Calculated properties

PaSb2(100) surface in P4/nmm, tetragonal, 6.4 Å film by r²SCAN -> average nearest-neighbor distance 3.045 Å, separation of the film's two opposite outermost atomic planes 4.503 Å, shortest interatomic distance d_min 2.982 Å
NbMoS4 in Cm, monoclinic by GGA-PBEsol -> electronic density of states near the Fermi level (within about 0.2 eV) 0.475 states/eV per atom
ordered Hg0.5Zn0.5Se0.5Te0.5(11-20) surface in P3m1, trigonal, 6.5 Å film by HSE03 -> theoretical band gap 1.95 eV
Co3Cu2(001) surface in Immm, orthorhombic, 6.3 Å film by r²SCAN -> net spin moment 1.09 μB per atom
α-GeSe in Pnma, orthorhombic, atomically thin sheet, 3 layers by rev-vdW-DF2 -> average nearest-neighbor distance 2.569 Å, out-of-plane distance between the outermost atoms 13.67 Å, avg. interlayer spacing 5.523 Å
monoclinic HfO2 in P2_1/c, monoclinic, neutral O vacancy (V_O) (3-fold site), 24-atom cell by HSE06@PBE -> theoretical largest E_g near the Fermi energy 3.616 eV, theoretical highest occupied to lowest unoccupied eigenvalue gap 1.901 eV; vs expt.: undoped HfO2 (monoclinic, P21/c): band gap = 5.7 eV
ScYO3 in Cm by r²SCAN -> unit-cell parameter a 12.42 Å, cell length b 3.300 Å, cell length c 6.957 Å, crystal density 4.454 g/cc, average nearest-neighbor distance 2.101 Å, angle β between the conventional lattice vectors a and c 108.0 degrees; vs expt.: ScYO3 (perovskite, Pnma): density = 4.931 g/cm³ (from unit-cell volume)
Ga6P5As in Cm, monoclinic, neutral Ga vacancy (V_Ga) (site 6 of 6), 36-atom cell by PBE+D3(BJ) (remark: doubtful) -> total magnetization of the cell 0.321 μB, largest atomic spin magnetic moment 0.033 μB
CdZnTe2 in P-4m2, neutral Cd vacancy, 32-atom cell by GGA-PBEsol -> mean radial displacement of the defect's first coordination shell (positive outward) -0.292 Å, greatest distance moved by any host atom 0.303 Å
ordered Sn0.125Si0.375Ge0.5 in I-42m, tetragonal by GGA-PBE (remark: doubtful: it includes the strain energy of another functional's geometry) -> formation enthalpy 0.06 eV per atom
MgO(110) surface, 14.9 Å film by GGA-PBEsol -> ionization energy 4.69 eV; vs expt.: MgO (Fm-3m): ionisation energy = 6.7 eV (MIES)
α-CdSO4(100) surface, 13.0 Å film by HSE06@PBE -> electron affinity 4.12 eV
ordered Rb0.5K0.5Br0.5I0.5 in P4/mmm, tetragonal by GGA-PBE -> average volume per atom 45.1 Å³/atom
bct Sn(100) surface in I4/mmm, tetragonal, 11.9 Å film by GGA-PBEsol -> electronic density of states near the Fermi level (within about 0.4 eV) 0.623 states/eV per atom
Ge2SnSiO8 in P1 by GGA-PBEsol -> formation enthalpy -1.86 eV per atom
ordered Cd0.5Hg0.5S0.5Te0.5 in R3m, rhombohedral by GGA-PBEsol -> average volume per atom 29.5 Å³/atom
LaCo2Ge2(101) surface in I4/mmm, tetragonal, 11.4 Å film by GGA-PBE -> average nearest-neighbor distance 2.428 Å, separation of the film's two opposite outermost atomic planes 10.51 Å, shortest interatomic distance d_min 2.226 Å
rock-salt LuSe in Fm-3m, (110) surface, 3.9 Å film by PET-OMat-S (machine-learned potential) -> specific surface energy 0.74 J/m^2
ZrFe6Si3Ge3 in P3m1, trigonal by GGA-PBEsol (remark: not the ground state) -> crystal density 7.389 g/cc, average nearest-neighbor distance 2.439 Å, unit-cell parameter a 4.913 Å, cell length c 7.832 Å, average nearest-neighbor distance around Ge (CN = 6) 2.464 Å, average nearest-neighbor distance around Si (CN = 6) 2.457 Å
Zr2CN in P4/mmm, tetragonal, neutral Zr vacancy (V_Zr) (next to 2 C and 4 N), 32-atom cell, from the pure elements by r2SCAN+SOC (remark: doubtful: it includes the strain energy of another functional's geometry) -> formation enthalpy 4.92 eV
TiGe2O6 in C222, orthorhombic by GGA-PBEsol (remark: doubtful) -> direction-averaged hole mass m_h (harmonic mean) 3.444 m_e
β-GaSe, atomically thin sheet, 2 layers by HSE06@PBE -> theoretical direct band gap 2.314 eV; vs expt.: bulk GaSe (P63/mmc): smallest direct gap = 1.97 eV (powder, diffuse reflectance)
MgAl2S4 in R-3m, rhombohedral, atomically thin sheet, 2 layers by r2SCAN+D4 -> electron affinity 3.06 eV
Ta3GeSi5 in C2, monoclinic by GGA-PBEsol -> electronic density of states near the Fermi level (within about 0.2 eV) 0.344 states/eV per atom
NiSi2 in Fm-3m, neutral Si interstitial, 24-atom cell by rSCAN -> electronic density of states near the Fermi level (within about 0.4 eV) 0.302 states/eV per atom
VFeBr6 in R3, rhombohedral by rev-vdW-DF2 (remark: not the ground state) -> electronic density of states near the Fermi level (within about 0.2 eV) 1.453 states/eV per atom, DOS spin polarization near E_F 5.24 %, largest atomic spin magnetic moment 3.542 μB
CuPt-ordered InAlP2 in R3m, (11-20) surface, 10.0 Å film by GGA-PBEsol -> ionization energy 5.47 eV
Sn3GeSi8 in Cm, monoclinic by MACE-MPA-0 (machine-learned potential) -> formation enthalpy 0.11 eV per atom
MnP-type PtGe by MACE-MPA-0 (machine-learned potential) -> average volume per atom 16.8 Å³/atom; vs expt.: volume = 16.14 Å³/atom (diffraction)
ordered AlP0.4As0.6(100) surface in I-4m2, tetragonal, 7.9 Å film by GGA-PBEsol -> specific surface energy 0.86 J/m^2
ordered In0.75Ga0.25N in Cm, monoclinic by GFN1-xTB (tight binding) -> average volume per atom 16.1 Å³/atom
ordered PbS0.125Se0.375Te0.5 in C2/m, monoclinic, neutral Te vacancy (V_Te) (site 1 of 2), 32-atom cell, from the pure elements by GGA-PBEsol -> formation enthalpy 2.07 eV